Calculated properties

Crystal	Space group	Case	experimental value	Functional	Remark	Result
monoclinic Co3FeNi	No. 8	-1.5% biaxial strain in the (001) plane	-	DFT-PBEsol	-	a-axis lattice constant 8.013 Å; length of lattice vector b 2.417 Å; c lattice constant 6.060 Å; density ρ 9.320 g/cc; mean nearest-neighbor separation 2.411 Å; smallest first-neighbour distance of cobalt 2.405 Å
Bi2InSbTe6	-	sheet	-	optB88-vdW	doubtful	valence band maximum below the vacuum level 5.25 eV
tetragonal ordered PbZr0.5Ti0.5O3	No. 99	-1.5% biaxial strain in the (001) plane	-	PET-OMat-S (machine-learned potential)	-	strain energy 2.208 meV/atom; direction-averaged in-plane stress σip (positive for tension) -1.411 GPa
ZrW	Cmmm	-	-	PET-OMat-S (machine-learned potential)	-	V/N 18.6 Å^3/atom
Ni5Pd3	I4/mmm	+0.5% biaxial strain in the (001) plane	-	DFT-PBE	-	out-of-plane strain normal to (001) -0.588 %
orthorhombic CLi	No. 71	-1% biaxial strain in the (001) plane	-	DFT-PBE	-	lowest optical-branch frequency at the BZ center (negative for an imaginary mode) 282.9 cm⁻¹
rutile TiO2	P42/mnm	-	band gap = 3.0 eV (rutile, bulk)	HSE03	-	calculated energy band gap 3.10 eV
MoCoSi	F-43m	-	-	DFT-PBEsol	-	ΔHf -0.25 eV atom⁻¹
cubic N4Si3	-	+1.5% biaxial strain in the (001) plane	unstrained N4Si3 (P63/m): volume = 10.39 Å³/atom (150 K, diffraction)	DFT-PBEsol	-	V/N 8.4 Å^3/atom
Rh3Si2	P-3m1	+3% biaxial strain in the (10-10) plane, other dimensions held	-	DFT-PBEsol	-	mean nearest-neighbor separation 2.413 Å; smallest first-neighbour distance of rhodium 2.385 Å; maximum first-shell Rh–neighbour separation r_max 2.964 Å
orthorhombic AlIn2N3	No. 71	on the lattice of Sc2AlN3	-	DFT (r2SCAN)	-	GH 159.7 GPa; E_Hill 403.5 GPa; Poisson's ratio (Voigt–Reuss–Hill average) 0.263; aggregate compressional wave velocity VP 7.940 km/s; transverse sound velocity vt of the polycrystalline aggregate 4.500 km/s
hexagonal Se4TaW	No. 187	-	-	PET-OMat-S (machine-learned potential)	doubtful: it includes the strain energy of another functional's geometry	ΔHf -0.66 eV atom⁻¹
tetragonal ordered Ge2.5Si0.5N4	No. 82	+2% biaxial strain in the (001) plane	-	LAK	doubtful	harmonic mean of the directional hole effective masses 1.558 mₑ
tetragonal AlAs3In2	No. 119	-3.6% biaxial strain in the (110) plane	-	DFT-PBE	-	out-of-plane strain normal to (110) 3.555 %
orthorhombic Ir2NbO8Ru	No. 35	+1.6% uniaxial strain along [001], other dimensions held	-	vdW-DF-cx	-	total magnetic moment per atom 0.00 Bohr magnetons per atom
HfSnS4	P-3m1	-	-	r2SCAN+rVV10	-	electron band mass 0.46 mₑ
monoclinic Cd3P2Pd3	No. 6	-	-	DFT-PBEsol	-	mean radius of the first coordination shell around the phosphorus site 2.775 Å
orthorhombic HfO8Si2Sn	No. 47	-	-	DFT-PBEsol	-	harmonic mean of the directional hole effective masses 1.499 mₑ
tetragonal Si3TiV4	No. 140	-1.2% biaxial strain in the (001) plane	-	DFT (r2SCAN)	-	strain energy 5.558 meV/atom; direction-averaged in-plane stress σip (positive for tension) -5.347 GPa
FeOCl-type BrNTi	-	-1.5% biaxial strain in the (001) plane	-	DFT (LDA)	without LO-TO splitting	top zone-centre optical mode 713 cm⁻¹
hexagonal ordered In0.5Ga0.5O	No. 194	-	-	DFT-PBE	-	calculated energy band gap 0.00 eV
rhombohedral Al2MgO6Zr	No. 155	-	-	DFT-PBEsol	-	calculated min. direct gap 3.757 eV
rhombohedral F4NaY	No. 166	-	-	rVV10	-	calculated min. direct gap 6.397 eV
Hf2Cr3B6	Cmmm	-	-	DFT-PBE	-	largest atomic spin magnetic moment 0.000 μ_B